DFT results

Task: estimate the DFT (PBEsol) result for Ni₅Pt₄ (space group I4/mmm).
Answer: volume 12.6 Å³ per atom

Q: What does PET-MAD-S 1.6 (machine-learned potential) give for V₁₆AlIn (space group C2/m)?
A: The volume is 14.1 Å³ per atom.

Q: What does DFT (PBEsol) give for Ba₃In₂P₄ (space group C2/m)?
A: The volume is 28.4 Å³ per atom.

Task: estimate the PET-MAD-S 1.6 (machine-learned potential) result for Ag4Zn3 (space group I4/mmm).
Answer: volume 15.9 Å³ per atom

Task: estimate the DFT (r2SCAN) result for Sr₅AgZn₄ (space group P4/mmm).
Answer: volume 29.3 Å³ per atom

Task: estimate the hybrid DFT (HSE06) result for CdF2 (space group P42/mnm).
Answer: volume 15.5 Å³ per atom
In experiments on CdF2 (Fm-3m), the volume is 13.03 Å³/atom (diffraction).

Task: estimate the DFT (PBEsol) result for CaMg₃O₁₂ (space group C2).
Answer: volume 10.0 Å³ per atom

Q: What does DFT (PBEsol) give for Mg₈AuAl₂ (space group Immm)?
A: The volume is 20.5 Å³ per atom.

Q: What does DFT (r2SCAN) give for TaV₃Mn₂Os₂ (space group I4mm)?
A: The volume is 13.3 Å³ per atom.

Task: estimate the optB88-vdW result for Hf₃TiSe₈ (space group P2/m).
Answer: volume 25.0 Å³ per atom

Task: estimate the DFT (r2SCAN) result for Nb₆W (space group C2/m).
Answer: volume 17.6 Å³ per atom

Task: estimate the PET-OMat-S (machine-learned potential) result for Sn₃PbSi₂ (space group I4̄m2).
Answer: volume 31.7 Å³ per atom

Q: What does DFT (PBEsol) give for WPd3 (space group Pmmn)?
A: The volume is 14.6 Å³ per atom.

Task: estimate the PET-OMat-S (machine-learned potential) result for TbPtP (space group P6̄m2).
Answer: volume 19.3 Å³ per atom

Task: estimate the PET-OMat-S (machine-learned potential) result for RbCaVI₄Cl₂ (space group C2).
Answer: volume 41.0 Å³ per atom

Task: estimate the DFT (PBEsol) result for α-TeO2 (space group P41212).
Answer: volume 14.6 Å³ per atom
Experimentally, it has a volume of 14.70 Å³/atom (diffraction).